Calculated properties

According to HSE06 hybrid DFT, monoclinic BiClPbS₃ (space group C2/m) has a computed minimum direct band gap of 1.56 eV.
According to r2SCAN meta-GGA, orthorhombic TiMo₂Si₆ (titanium molybdenum silicide) (space group Fmmm) has a volume of 13.6 Å^3/atom.
According to r²SCAN+rVV10, monoclinic Cs₂SiTe₃ (space group C2/m) has a volume of 43.7 Å^3/atom.
According to r2SCAN meta-GGA, the (201) surface plane of monoclinic WO₃ (tungsten trioxide) (space group P2₁/c) (remark: perhaps lowered by a distortion) has a γ_surf of 0.50 J/m².
According to Boltzmann equation in PET-MAD, on a structure that the potential relaxed and DFT didn't, trigonal RbCu₃O₂ (rubidium copper oxide) (space group P3̄m1) (temperature: 300) has a direction-averaged lattice thermal conductivity at 300 K from the phonon BTE with a machine-learning interatomic potential of 1.16 W/(m K), a maximum directional lattice thermal conductivity κ_lat at T = 300 K (BTE with MLIP force constants) of 1.46 W/(m K), a κL along the lowest-κ direction at 300 K (MLIP, BTE) of 0.54 W/(m K), a lattice thermal conductivity anisotropy ratio κ_max/κ_min at 300 K (BTE, machine-learned potential) of 2.68, an average isotopically pure lattice thermal conductivity at 300 K (BTE, machine-learning potential) of 1.17 W/(m K) and a mean relative phonon linewidth at 300 K (BTE, machine-learning potential) of 6.65 %.
At the r2SCAN meta-GGA level, hexagonal MoCrC₂ (molybdenum chromium carbide) (space group P6̄m2) (spin-orbit: if heavy) shows a phonon-limited resistivity at 300 K along the most conductive direction (r2SCAN, with any spin-orbit correction) of 9.24 μΩ cm, a ratio of worst-direction to best-direction resistivity in r2SCAN, after any SOC correction of 2.06, a r2SCAN Ziman electron-phonon resistivity at 77 K, SOC-corrected where applicable of 0.35 μΩ cm, a r2SCAN phonon-limited temperature coefficient of resistivity α at 300 K with any correction for spin-orbit coupling of 0.553 % per K, a Drude relaxation time at 300 K (r2SCAN, with any spin-orbit correction) of 29.0 fs and an ωp (r2SCAN + SOC correction, if any) of 3.89 eV.
According to r²SCAN+rVV10, without spin-orbit coupling, over all directions, orthorhombic S₂Sb₂Se (space group Pnma) has an electron band mass of 0.40 m_0.
At the r²SCAN+rVV10 level, orthorhombic Ag₂AsO₁₀PTi₂ (space group Pna2₁) shows an incompressibility of 73 GPa.
At the r²SCAN with independent particles and HSE06's gap, where absorption reaches 1 per μm level, orthorhombic O₄SiTlY (space group Pnma) shows an absorption onset (α = 1 μm⁻¹) of 3.99 eV.
According to HSE06 hybrid DFT, monoclinic MgZn₄O₅ (magnesium zinc oxide) (space group P2₁) has a computed minimum direct band gap of 3.06 eV. Experiment gives Zn0.8Mg0.2O (alloy, Fm-3m) a smallest direct gap of 4.73 eV (film, abstract says band gap).
At the Boltzmann equation in r²SCAN+U level, rhombohedral AlB₂MoO₆ (space group R3̄) (temperature: 300) (remark: without scattering by spins) shows a directionally averaged κL at 300 K (BTE, r2SCAN+U) of 32.62 W/(m K), a r2SCAN+U phonon thermal conductivity at 300 K in the direction of poorest heat conduction of 27.1 W/(m K) and a ratio of κph along the most conductive direction to that along the least conductive (300 K, Boltzmann equation, r²SCAN+U) of 1.31.
According to HSE06 hybrid DFT, monoclinic CrN₅OP₂Si (space group Cm) has a computed E_gap of 3.92 eV.
According to r2SCAN meta-GGA, rock-salt TiN (space group Fm-3m) has a modulus of elasticity in shear of 202 GPa and a Young's modulus of 495 GPa. Experiment gives it a shear modulus of 210 GPa (polycrystal, 298 K) and a Young's modulus of 440 GPa.
According to G0W0 from r²SCAN, orthorhombic Y₂MoO₆ (yttrium molybdenum oxide) (space group Ccce) (start: r²SCAN, carriers: holes) has a G0W0 hole effective mass along the lightest direction of 1.19 m_0, an assured hole density-of-states effective mass (G0W0) of 4.61 m_0, a hole complexity factor (G0W0) of 9.9 and an assured Nv*K* for holes from single-shot GW of 4.5.
At the AMSET (r²SCAN's bands fitted to HSE06's, with spin-orbit coupling) level, 3R-CuO₂Rh (temperature: 600, bands: hse06, carriers: holes, doping: 21) shows a μp at 600 K from AMSET of 13 cm2/V·s, a second-best-axis μp at 600 K computed with AMSET of 17 cm2/V·s, a fraction of hole scattering due to polar phonons in the pure crystal at 600 K of 54 %, a Fröhlich scattering rate for holes in the pristine material at 600 K of 30.9 per ps, a μh (AMSET, p = 10²¹ cm⁻³, T = 600 K) of 8 cm2/V·s and an AMSET-calculated electrical conductivity at 10²¹ cm⁻³ hole doping and 600 K of 1249 S/cm.
According to r2SCAN meta-GGA, hexagonal Ge₂MoN₄ (space group P6₃/mmc) has an incompressibility of 100 GPa.
According to r2SCAN meta-GGA, the orthorhombic Co-Zn compound CoZn (130) surface (space group C222₁) has a γ_surf of 1.82 J/m².
At the r²SCAN+rVV10 level, orthorhombic NaMg₂AlS₄ (sodium magnesium aluminum sulfide) (space group Pmn2₁) (temperature: 300, grain: 20) shows a max. principal κL (300 K, BTE, r2SCAN) of 6.38 W/(m K), a r2SCAN-BTE orientationally averaged lattice thermal conductivity at 300 K in the isotopically pure limit of 5.75 W/(m K), a 4-phonon to total scattering rate ratio for heat-carrying modes (phonon BTE, r2SCAN, 300 K) of 11.3 %, a phonon MFP at 50% of cumulative κL at 300 K from the Boltzmann transport equation with r2SCAN of 72.2 nm, an aa component of the lattice thermal conductivity tensor at 300 K (BTE with r2SCAN force constants) of 6.38 W/(m K) and a BTE-calculated b-direction phonon thermal conductivity κph at 300 K in r2SCAN of 5.03 W/(m K).
According to r²SCAN+rVV10, cubic PdSeSi (space group P2₁3) has an incompressibility of 124 GPa.
At the GGA-PBEsol level, Ta2Nb4InSn (space group Pmmm) shows a formation enthalpy of -0.07 eV per atom.
At the r2SCAN meta-GGA level, hexagonal V₃CoBe₃B₂ (vanadium cobalt beryllium boride) (space group P6̄2m) shows a volume of 9.2 Å^3/atom.
According to r2SCAN meta-GGA, hexagonal BBeNZr₂ (space group P6₃/mmc) has a ρph(300 K) along the best-conducting direction (r2SCAN) of 12.83 μΩ cm.
According to r²SCAN+rVV10, the (011̄2) surface plane of rhombohedral BiGaSe₂ (bismuth gallium selenide) (space group R3̄m) has a γ_surf of 0.27 J/m².
At the GGA-PBEsol level, ScCuGa4 (space group I4/mmm) shows a volume of 15.4 Å^3/atom.